DFT results

crystal	symmetry	system	experiment	theory	smallest vertical quasi-particle gap at the G₀W₀ level with an r²SCAN reference [eV]	energy of the minimum direct gap above Eg in r²SCAN-based G₀W₀ [eV]
Ra2PbTeO6	R-3	start: r²SCAN	-	G₀W₀@r²SCAN	4.53	1.18
LiHC2O4·H2O	P1	-	-	G₀W₀@r²SCAN	7.44	0.11
barium titanium sulfide	P63mc	start: r²SCAN	BaTiS3 (hexagonal room-temperature phase, P63cm): band gap 0.3 eV (300 K, scanning tunnelling spectroscopy)	G₀W₀@r²SCAN	0.85	0.00
Cd2GeSe4	I-42m	-	-	G₀W₀@r²SCAN	2.71	0.00
Ca3InP3	Pnma	-	-	G₀W₀@r²SCAN	2.02	0.00
scheelite-type sodium perrhenate	-	start: r²SCAN	-	G₀W₀@r²SCAN	6.44	0.00
Ba2MgMoO6	P-3m1	start: r²SCAN	Ba2MgMoO6 (Fm-3m): band gap 2.7 eV (powder, diffuse reflectance)	G₀W₀@r²SCAN	3.98	0.01
TaO2F	P4/mmm	start: r²SCAN	TaO2F (Pm-3m): optical gap 4.1 eV (powder, diffuse reflectance)	G₀W₀@r²SCAN	4.64	1.03